First-principles data

B2 NiMn in Pm3̄m, ε_[111] = +3%, uniaxial by r²SCAN+SOC => density of states within about 0.2 eV of the Fermi level 0.530 states/eV per atom, largest spin moment on one atom 3.872 μB, largest orbital moment on one atom, in size 0.048 μB
Mg2AuAg in Fm-3m, started as I4/mmm by DFT-HSE06 => density of states within about 0.2 eV of the Fermi level 0.236 states/eV per atom, mean Fermi velocity 14.68 10⁵ m/s
RbAu2PTe4 in I222 by HISS+SOC (remark: without LO-TO splitting) => highest zone-center phonon 385 cm-1
cubic NbIrCuAl in F4̄3m by DFT-r2SCAN (remark: without LO-TO splitting) => highest zone-center phonon 285 cm-1
trigonal KLiCdO₂ in P3m1 by PET-MAD-S 1.6 (machine-learned potential) => elastic constant C44 33.46 GPa, Poisson's ratio (Hill average) 0.286, longitudinal speed of sound in a polycrystal 4.941 km/s, transverse speed of sound in a polycrystal 2.705 km/s, elastic Debye temperature 368.6 K
orthorhombic Hf₃VSi₄ in Pmmm, lattice parameters set to Ti₃VSi₄ values by DFT-r2SCAN => mean distance to the nearest neighbour 2.557 Å, mean distance from the Hf site to its 12 nearest neighbours 2.728 Å
bixbyite-type alumina by DFT-PBEsol => formation energy -3.06 eV/atom [measured: Al2O3 (corundum, R-3c): formation enthalpy = -1675 kJ/mol (298 K)]
rhombohedral ordered Sn₀.₃₇₅Si₀.₆₂₅ in R3m by HSEsol => volume 24.8 Å³/atom
Mg2ScWSO5 in P1 by DFT-r2SCAN => formation energy -2.52 eV/atom
trigonal ordered Si₀.₄₃₇₅Ge₀.₅₆₂₅ in P3m1, ε_[0001] = +2.4%, uniaxial by Tersoff (force field) => lowest optical phonon at the zone centre (negative if imaginary) 44.61 cm⁻¹
Hf3C2F in P-3m1, on the lattice of Hf3C2N by r²SCAN+D3(BJ)-ATM => density of states within about 0.2 eV of the Fermi level 0.282 states/eV per atom
hexagonal BaNiO₃ (barium nickelate) in P6₃mc by DFT-PBEsol => lattice constant a 5.585 Å, lattice constant c 4.791 Å, density 6.260 g/cm³, mean distance to the nearest neighbour 2.056 Å, mean distance from Ni to its 6 nearest neighbours 1.871 Å [measured: a = 5.631, c = 4.808 Å (diffraction)]
monoclinic Mg₅CdTe₆ in Pm by DFT-HSE06 => highest zone-centre vibration of the computed cell 275.1 cm⁻¹, energy of mixing from MgTe and CdTe in the R3m structure 0.527 meV/atom
orthorhombic MoNi₃ in Pmmm by OFR2 => volume 11.6 Å³/atom [measured: MoNi3 (Pmmn): volume = 11.90 Å³/atom (diffraction)]
hexagonal Nb₄Au₃ in P6/mmm by DFT-HSE06 => formation energy 0.06 eV/atom
monoclinic Ca₂Ag₃Ga in Cm by DFT-r2SCAN => resistivity at 300 K 33.3 μΩ cm
AlBN2 in P3m1, +6.75% shear strain between [11-20] and [1-100] by DFT-r2SCAN => energy relative to the unstrained cell 14.22 meV/atom, shear stress 6.984 GPa
NaCl-type magnesium telluride by SevenNet-0 (machine-learned potential) => energy relative to the zinc blende structure 76.39 meV/atom
rhombohedral InGa₄As₂Sb₃ in R3m, ε_[0001] = +0.75%, uniaxial by DFT-PBEsol => volume 27.4 Å³/atom
monoclinic CsRb₂Ir₃S₆ in Cm by optB86b-vdW => calculated smallest direct gap 1.340 eV
LuSc2In2N5 in Imm2 by DFT-PBEsol => volume 12.1 Å³/atom
monoclinic Pb₆S₅ in C2/m, (001) plane strained biaxially by +1% by DFT-PBEsol => volume 26.9 Å³/atom
tetragonal Na₂HfBrI₅ in I4mm by TASK (remark: doubtful) => electron effective mass 1.41 m_e
orthorhombic CdZn₃SeTe₃ in Amm2 by DFT-PBEsol => calculated band gap 0.84 eV
rhombohedral FeGeF₆ in R3̄ by DFT-PBEsol => density of states within about 0.2 eV of the Fermi level 0.642 states/eV per atom, spin polarisation near the Fermi level -100 %, shear modulus (Hill average) 26.15 GPa, Young's modulus (Hill average) 60.17 GPa, elastic constant C11 52.88 GPa, elastic constant C12 -3.00 GPa
Sc2Mn3RuSi4 in C222 by DFT (LDA) (remark: doubtful: it includes the strain energy of another functional's geometry) => formation energy -0.56 eV/atom
tetragonal LiZnAsO₄ in I4̄, lattice parameters set to LiZnPO₄ values by DFT-PBEsol => calculated band gap 3.27 eV
orthorhombic WV₃N₄ in Pmm2, lattice parameters set to WMo₃N₄ values by DFT-HSE06 => calculated band gap 0.00 eV
orthorhombic MgRuGa in Pmmm, ε_biax = +2.4% in the (100) plane, all other strains zero by DFT-PBEsol (remark: without LO-TO splitting) => highest zone-center phonon 287 cm-1
wurtzite-derived Zn₂PN₃, (010) plane strained biaxially by -2% by DFT-HSE06 => calculated smallest direct gap 5.078 eV
orthorhombic Sr₂CdSb₂ in Cmc2₁, ε_[001] = -0.5%, uniaxial by DFT-PBEsol => energy relative to the unstrained cell 0.056 meV/atom, uniaxial stress, positive in tension -0.110 GPa
tetragonal CsO₄I in I4₁/amd by sX-LDA => calculated band gap 5.02 eV